Computed values

- NaBaZnSb [F-43m], on the lattice of NaBaHgSb: HSE bulk modulus K 22 GPa
- Ir4MgZnHf2 [I4/mmm], on the lattice of Ir4MgZnAl2: MS1 density of states within about 0.2 eV of the Fermi energy 0.163 states/eV per atom
- α-PbO2 [Pbcn], -1.6% uniaxial strain along [001]: GGA-PBEsol cell volume per atom 13.6 Å3/atom [measured: unstrained PbO2 (Pbcn): volume 13.49 Å³/atom (diffraction)]
- Cu2MnGeS4 [I-42m], +2% biaxial strain in the (001) plane: sX-LDA magnetization M 0.62 μB per atom
- AgBi₂In₈ [C2/m], under biaxial strain of -3.6% in the (100) plane, other dimensions fixed: GGA-PBEsol density of states within about 0.4 eV of the Fermi energy 0.438 states/eV per atom, half-trace of the in-plane stress tensor (compression negative) -4.649 GPa
- V6MnCo [Cmmm], Cmmm order: r2SCAN+rVV10 density of states within about 0.4 eV of the Fermi energy 0.837 states/eV per atom, total-energy difference E − E(ordered P4/mmm) -0.336 meV per atom
- InMn₂Ta [P4/mmm], AFM stacking of FM (001) layers: GGA-PBEsol lattice constant a 3.096 Å, lattice parameter c 6.053 Å, ρ 11.61 g/cm3, ⟨dNN⟩ 2.625 Å
- Mo2V2C3 [R3m]: DFT-LDA computed energy band gap 0.00 eV
- FeTi2Si2 [Immm]: r²SCAN lattice constant a 3.632 Å, b-axis length 4.953 Å, lattice parameter c 7.616 Å, ρ 5.037 g/cm3, ⟨dNN⟩ 2.381 Å
- InVO4 [Cmcm], +2% biaxial strain in the (001) plane: DD-r2SCANH computed smallest direct gap 6.030 eV
- VMo2S4Te2 [P3m1], on the lattice of WMo2S4Te2: HSE06+D3(BJ) largest local magnetic moment (spin contribution) 1.300 μB
- CoMn₆Ni₄Pt [Amm2]: HSE computed energy band gap 0.00 eV
- CrB-type BV, -1.5% [010] uniaxial strain: r²SCAN d_max from V to its first coordination shell 2.283 Å, mean transverse strain ε_trans 0.220 %
- Ag₃Ga [Pm3̄m]: HSE computed energy band gap 0.00 eV
- Mo₈NbW₂ [C2/m], under biaxial strain of -1.2% in the (001) plane: MACE-MPA-0 (machine-learned potential) cell volume per atom 15.8 Å3/atom
- C₆H₂Cl₂O₄ [P2₁/c], 3 GPa: r2SCAN+D3(BJ) d_max from H to its first coordination shell 0.997 Å, (V − V0)/V0 -11.58 %
- fergusonite LuNbO₄ [C2/c]: GGA-PBEsol vt (polycrystal) 2.942 km/s, Debye temperature from elastic constants 432.0 K
- InMn₂O₇Y [Imma]: r²SCAN enthalpy of formation -2.45 eV per atom
- Mn2CoInN [P4/mmm], +1% biaxial strain in the (001) plane: GGA-PBEsol lattice constant a 3.821 Å, lattice parameter c 3.884 Å, ρ 8.716 g/cm3, ⟨dNN⟩ 2.075 Å, shortest bond length from Mn to its first coordination sphere 1.911 Å, d_max from Mn to its first coordination shell 1.911 Å
- FeMn₅ [Cmmm]: GGA-PBEsol (remark: doubtful) Hill-averaged Poisson ratio 0.237, polycrystalline longitudinal elastic wave velocity vl 6.543 km/s, vt (polycrystal) 3.840 km/s, Debye temperature from elastic constants 577.4 K
- TcPt3O6 [Cmmm], +1.5% biaxial strain in the (010) plane: GGA-PBEsol computed energy band gap 0.00 eV
- AlMg₂Si₂ [Immm], under uniaxial strain of +1.6% in the [010] direction, other dimensions fixed: r2SCAN+D3(BJ) density of states within about 0.2 eV of the Fermi energy 0.319 states/eV per atom, total energy per atom referenced to zero strain 2.878 meV per atom, uniaxial stress (tension positive) 2.942 GPa
- As₂Be [C2/c], under biaxial strain of +1.6% in the (001) plane: HSE d_max from As to its first coordination shell 2.444 Å, lattice strain Δd/d0 of the (001) planes -1.152 %
- H-type La₂O₇Si₂, +1.6% [010] uniaxial strain: GGA-PBEsol (remark: without LO-TO splitting) highest Γ-point phonon frequency 1000 cm-1
- As₂CsMg₃PZn [Pmm2]: GAM extinction coefficient κ (λ = 193 nm) 1.923
- HfPbRh [Pnma]: r2SCAN+rVV10 cell volume per atom 19.9 Å3/atom
- ordered Hg₀.₁₂₅Mg₀.₈₇₅S₀.₇₅Se₀.₂₅ [P3m1]: GGA-PBEsol arithmetic mean of the Voigt and Reuss shear moduli 16.76 GPa, aggregate Young's modulus Y (VRH) 45.68 GPa, elastic tensor component C11 79.83 GPa, elastic tensor component C12 48.25 GPa, elastic tensor component C13 38.39 GPa
- ordered Sc₂Cd₀.₅Zn₀.₅Cu [R3̄m], under biaxial strain of +1.5% in the (0001) plane: HSE cell volume per atom 19.5 Å3/atom
- CaNiO₃ [Pm3̄m]: HSE12s (remark: without LO-TO splitting) highest Γ-point phonon frequency 590 cm-1
- LiH₃N₃C₃S₃Cl [R3m]: GGA-PBEsol ρ 1.614 g/cm3, ⟨dNN⟩ 1.403 Å, lattice constant a 8.562 Å, lattice parameter c 10.68 Å, mean radius of the first coordination shell around the sulfur site 1.644 Å
- Mg₃S₅SeZn₃ [P1], -1.2% [100] uniaxial strain: PET-OMAD-S (machine-learned potential) cell volume per atom 21.3 Å3/atom
- Li₆O₆U [R3̄m], +3% [11̄00] uniaxial strain: HSE computed smallest direct gap 4.021 eV